First-principles data

With r2SCAN, harmonic, we obtain for barium beryllium silicide (Ba<sub>4</sub>Be<sub>4</sub>Si<sub>19</sub>) in I-43m, No. 217 (element: Ba) a lowest Γ-point optical phonon frequency (r2SCAN, negative if imaginary) of 71 1/cm, a r2SCAN maximum zone-center phonon frequency without the nonanalytic correction of 548 1/cm, a lowest r2SCAN phonon frequency at zone-boundary points q = G/2 (negative if imaginary) of 65 1/cm, a r²SCAN minimum phonon frequency (negative if imaginary, otherwise set to 0) of 0 1/cm, a highest lattice vibrational frequency from the r2SCAN meta-GGA of 551 1/cm and a mean vibrational frequency from the r²SCAN functional of 294 1/cm. Calculations on titanium iron aluminum silicide (Ti<sub>6</sub>Fe<sub>24</sub>AlSi<sub>17</sub>) in Immm, No. 71 with r2SCAN, harmonic yield a lowest Γ-point optical phonon frequency (r2SCAN, negative if imaginary) of 154 1/cm, a r2SCAN maximum zone-center phonon frequency without the nonanalytic correction of 490 1/cm, a lowest r2SCAN phonon frequency at zone-boundary points q = G/2 (negative if imaginary) of 84 1/cm, a r²SCAN minimum phonon frequency (negative if imaginary, otherwise set to 0) of 0 1/cm, a highest lattice vibrational frequency from the r2SCAN meta-GGA of 505 1/cm and a mean vibrational frequency from the r²SCAN functional of 308 1/cm. Calculations on intermetallic ThNi<sub>2</sub>Ir<sub>3</sub> in P6/mmm, No. 191 with r2SCAN, harmonic yield a lowest Γ-point optical phonon frequency (r2SCAN, negative if imaginary) of 44 1/cm, a r2SCAN maximum zone-center phonon frequency without the nonanalytic correction of 294 1/cm, a lowest r2SCAN phonon frequency at zone-boundary points q = G/2 (negative if imaginary) of 41 1/cm, a r²SCAN minimum phonon frequency (negative if imaginary, otherwise set to 0) of 0 1/cm, a highest lattice vibrational frequency from the r2SCAN meta-GGA of 310 1/cm and a mean vibrational frequency from the r²SCAN functional of 149 1/cm. Calculations on AgInS<sub>2</sub> (AIS) in R-3m, No. 166 (element: Ag) with r2SCAN, harmonic yield a lowest Γ-point optical phonon frequency (r2SCAN, negative if imaginary) of 62 1/cm, a r2SCAN maximum zone-center phonon frequency without the nonanalytic correction of 279 1/cm, a lowest r2SCAN phonon frequency at zone-boundary points q = G/2 (negative if imaginary) of 29 1/cm, a r²SCAN minimum phonon frequency (negative if imaginary, otherwise set to 0) of 0 1/cm, a highest lattice vibrational frequency from the r2SCAN meta-GGA of 295 1/cm and a mean vibrational frequency from the r²SCAN functional of 148 1/cm. Calculations on TcN in Pm-3m with r2SCAN, harmonic yield a lowest Γ-point optical phonon frequency (r2SCAN, negative if imaginary) of -32 1/cm, a r2SCAN maximum zone-center phonon frequency without the nonanalytic correction of 524 1/cm, a lowest r2SCAN phonon frequency at zone-boundary points q = G/2 (negative if imaginary) of -93 1/cm, a r²SCAN minimum phonon frequency (negative if imaginary, otherwise set to 0) of -93 1/cm and a highest lattice vibrational frequency from the r2SCAN meta-GGA of 776 1/cm. Calculations on Zn<sub>3</sub>Si<sub>7</sub>P<sub>6</sub> in I-43m, No. 217 with r2SCAN, harmonic yield a lowest Γ-point optical phonon frequency (r2SCAN, negative if imaginary) of 91 1/cm, a r2SCAN maximum zone-center phonon frequency without the nonanalytic correction of 510 1/cm, a lowest r2SCAN phonon frequency at zone-boundary points q = G/2 (negative if imaginary) of 72 1/cm, a r²SCAN minimum phonon frequency (negative if imaginary, otherwise set to 0) of 0 1/cm, a highest lattice vibrational frequency from the r2SCAN meta-GGA of 516 1/cm and a mean vibrational frequency from the r²SCAN functional of 300 1/cm. Calculations on intermetallic FeBe<sub>3</sub> in Pm-3m, No. 221 with r2SCAN, harmonic yield a lowest Γ-point optical phonon frequency (r2SCAN, negative if imaginary) of 445 1/cm, a r2SCAN maximum zone-center phonon frequency without the nonanalytic correction of 600 1/cm, a lowest r2SCAN phonon frequency at zone-boundary points q = G/2 (negative if imaginary) of 220 1/cm, a r²SCAN minimum phonon frequency (negative if imaginary, otherwise set to 0) of 0 1/cm, a highest lattice vibrational frequency from the r2SCAN meta-GGA of 630 1/cm and a mean vibrational frequency from the r²SCAN functional of 440 1/cm. Calculations on Lu2MgTaO5N in P21 with r2SCAN, harmonic yield a lowest Γ-point optical phonon frequency (r2SCAN, negative if imaginary) of 70 1/cm, a r2SCAN maximum zone-center phonon frequency without the nonanalytic correction of 865 1/cm, a lowest r2SCAN phonon frequency at zone-boundary points q = G/2 (negative if imaginary) of 52 1/cm, a r²SCAN minimum phonon frequency (negative if imaginary, otherwise set to 0) of 0 1/cm, a highest lattice vibrational frequency from the r2SCAN meta-GGA of 894 1/cm and a mean vibrational frequency from the r²SCAN functional of 351 1/cm. Calculations on InVO<sub>4</sub> (indium vanadate) in I4<sub>1</sub>/a, No. 88 with r2SCAN, harmonic yield a lowest Γ-point optical phonon frequency (r2SCAN, negative if imaginary) of 131 1/cm, a r2SCAN maximum zone-center phonon frequency without the nonanalytic correction of 833 1/cm, a lowest r2SCAN phonon frequency at zone-boundary points q = G/2 (negative if imaginary) of 58 1/cm, a r²SCAN minimum phonon frequency (negative if imaginary, otherwise set to 0) of 0 1/cm, a highest lattice vibrational frequency from the r2SCAN meta-GGA of 902 1/cm and a mean vibrational frequency from the r²SCAN functional of 380 1/cm. In the lab, InVO4 (Cmcm) shows a highest zone-centre phonon of 918 cm⁻¹ (Raman). Calculations on ruthenium silicide (Ru<sub>7</sub>Si<sub>8</sub>) in R3, No. 146 with r2SCAN, harmonic yield a lowest Γ-point optical phonon frequency (r2SCAN, negative if imaginary) of 143 1/cm, a r2SCAN maximum zone-center phonon frequency without the nonanalytic correction of 467 1/cm, a lowest r2SCAN phonon frequency at zone-boundary points q = G/2 (negative if imaginary) of 77 1/cm, a r²SCAN minimum phonon frequency (negative if imaginary, otherwise set to 0) of 0 1/cm, a highest lattice vibrational frequency from the r2SCAN meta-GGA of 479 1/cm and a mean vibrational frequency from the r²SCAN functional of 262 1/cm. With r2SCAN, harmonic, we obtain for In<sub>4</sub>C<sub>4</sub>PH<sub>12</sub>ClF<sub>12</sub> in F-43m, No. 216 a lowest Γ-point optical phonon frequency (r2SCAN, negative if imaginary) of 50 1/cm, a r2SCAN maximum zone-center phonon frequency without the nonanalytic correction of 3214 1/cm, a lowest r2SCAN phonon frequency at zone-boundary points q = G/2 (negative if imaginary) of 30 1/cm, a r²SCAN minimum phonon frequency (negative if imaginary, otherwise set to 0) of 0 1/cm, a highest lattice vibrational frequency from the r2SCAN meta-GGA of 3215 1/cm and a mean vibrational frequency from the r²SCAN functional of 792 1/cm. With r2SCAN, harmonic, we obtain for scandium hafnium hydride (Sc<sub>3</sub>HfH<sub>8</sub>) in Pm-3m, No. 221 a lowest Γ-point optical phonon frequency (r2SCAN, negative if imaginary) of 175 1/cm, a r2SCAN maximum zone-center phonon frequency without the nonanalytic correction of 1379 1/cm, a lowest r2SCAN phonon frequency at zone-boundary points q = G/2 (negative if imaginary) of 106 1/cm, a r²SCAN minimum phonon frequency (negative if imaginary, otherwise set to 0) of 0 1/cm, a highest lattice vibrational frequency from the r2SCAN meta-GGA of 1384 1/cm and a mean vibrational frequency from the r²SCAN functional of 837 1/cm. With r2SCAN, harmonic, we obtain for Sr<sub>2</sub>Ge<sub>2</sub>Si in C2/m, No. 12 a lowest Γ-point optical phonon frequency (r2SCAN, negative if imaginary) of 79 1/cm, a r2SCAN maximum zone-center phonon frequency without the nonanalytic correction of 436 1/cm, a lowest r2SCAN phonon frequency at zone-boundary points q = G/2 (negative if imaginary) of 34 1/cm, a r²SCAN minimum phonon frequency (negative if imaginary, otherwise set to 0) of 0 1/cm, a highest lattice vibrational frequency from the r2SCAN meta-GGA of 446 1/cm and a mean vibrational frequency from the r²SCAN functional of 151 1/cm. Calculations on intermetallic FeCo<sub>2</sub>Pd<sub>2</sub>Pt in Amm2, No. 38 with r2SCAN, harmonic yield a lowest Γ-point optical phonon frequency (r2SCAN, negative if imaginary) of 95 1/cm, a r2SCAN maximum zone-center phonon frequency without the nonanalytic correction of 232 1/cm, a lowest r2SCAN phonon frequency at zone-boundary points q = G/2 (negative if imaginary) of 32 1/cm, a r²SCAN minimum phonon frequency (negative if imaginary, otherwise set to 0) of 0 1/cm, a highest lattice vibrational frequency from the r2SCAN meta-GGA of 253 1/cm and a mean vibrational frequency from the r²SCAN functional of 160 1/cm. Calculations on NbPO<sub>5</sub> (niobium oxide phosphate) in C222<sub>1</sub>, No. 20 with r2SCAN, harmonic yield a lowest Γ-point optical phonon frequency (r2SCAN, negative if imaginary) of 105 1/cm, a r2SCAN maximum zone-center phonon frequency without the nonanalytic correction of 1077 1/cm, a lowest r2SCAN phonon frequency at zone-boundary points q = G/2 (negative if imaginary) of 47 1/cm, a r²SCAN minimum phonon frequency (negative if imaginary, otherwise set to 0) of 0 1/cm, a highest lattice vibrational frequency from the r2SCAN meta-GGA of 1159 1/cm and a mean vibrational frequency from the r²SCAN functional of 495 1/cm.